DFT results

According to B3PW91, LuKO2 (P6_3/mmc) has a calculated electronic band gap of 5.68 eV.

At the GGA-PBEsol level, Zn2Ti (P-3m1) shows a mean atomic volume of 14.4 A^3/atom. Experimentally, Zn2Ti (P63/mmc) has a volume of 15.19 Å³/atom (diffraction).

According to r²SCAN, Cd3MgS4 (P3m1) (-1.5% uniaxial strain along [0001]) has a mean atomic volume of 24.6 A^3/atom.

According to HSE12+SOC, Ti2ZrNbN4 (Pmm2) has a calculated electronic band gap of 0.00 eV.

At the GGA-PBEsol level, InZn2N (R-3m) (remark: doubtful) shows a ħω_p,c of 4.141 eV and an out-of-plane (c-axis) ρλ product of 15.56 10⁻¹⁶ Ω m².

At the HSE level, MgAgGaSe2S (P1) shows a mean atomic volume of 24.4 A^3/atom.

At the AM05 level, MgBa2SeO6 (Fm-3m) (remark: without LO-TO splitting) shows a highest-frequency Γ mode without LO–TO splitting of 667 cm-1.

At the HSE06+BSE level, copper(I) dicyanamide (CuC2N3) (Cmcm) (+2% biaxial strain in the (001) plane, other dimensions held) shows an Eb (lowest direct exciton) of 0.901 eV, a lowest dipole-allowed exciton energy of 3.283 eV and an index of refraction at 589 nm (excitons included) of 2.224.

According to BLYP, Ga3Au2Ca (P6/mmm) has a mean atomic volume of 21.6 A^3/atom.

According to MACE-MPA-0 (machine-learned potential), Sn4AgCo2 (R-3m) has an enthalpy of formation of -0.05 eV atom⁻¹.

At the r2SCAN+D3(BJ) level, Pt5S3Se5Te2 (P3m1) (at 6 GPa) shows an electronic DOS in a window of about ±0.4 eV centered on the Fermi energy of 0.257 states/eV per atom.

At the PBEsol+DMFT level, Co5MnP (P4/mmm) shows a largest persistent d-electron local moment in the paramagnet of 1.331 μ_B, a maximum instantaneous local moment of a d shell of 2.418 μ_B and a mass enhancement m*/m of 1.969.

According to B3PW91, delafossite silver aluminum oxide (R-3m) has a calculated direct gap Eg,dir of 4.526 eV.

According to PBEsol+D3, Ga2GeSe (I-42d) has a mean atomic volume of 23.4 A^3/atom.

According to r²SCAN, Ca2CdO3 (Immm) has an enthalpy of formation of -2.30 eV atom⁻¹.

According to r²SCAN, AlWO4 (C2/m) (-1% biaxial strain in the (010) plane) has a mean atomic volume of 9.8 A^3/atom. Experiment gives unstrained AlWO4 (C2/m) a volume of 9.78 Å³/atom (diffraction).

According to r²SCAN, Co3MnB2 (Fmm2) has a mean atomic volume of 8.9 A^3/atom.

At the HISS level, WTi2 (I4/mmm) (remark: without LO-TO splitting) shows a highest-frequency Γ mode without LO–TO splitting of 308 cm-1.

At the HSE level, Pt3AgMg4Sb4 (P-43m) (remark: doubtful: it includes the strain energy of another functional's geometry) shows an enthalpy of formation of -0.71 eV atom⁻¹.

According to PBEsol+SOC, SmRh3B (Pm-3m) has an electronic DOS in a window of about ±0.4 eV centered on the Fermi energy of 1.872 states/eV per atom, a maximum local spin moment of 5.116 μ_B and a largest orbital moment magnitude on any atom of 2.169 μ_B.

According to PET-OMat-S (machine-learned potential), Cd5S4Se (R3m) (at 4 GPa) (remark: without LO-TO splitting) has a highest-frequency Γ mode without LO–TO splitting of 307 cm-1.

According to TM, HgCa2NAs (P4/mmm) has an enthalpy of formation of -0.65 eV atom⁻¹.

According to GGA-PBEsol, AlLuMgO4 (Imma) (+2% uniaxial strain along [010]) has a static dielectric constant ε0 of 13.2.

At the GGA-PBEsol level, HgCdMn2S3Se (Pm) (on the lattice of Zn2CdHgS3Se) shows a lowest zone-centre optic mode frequency (negative when imaginary) of 17.89 cm-1.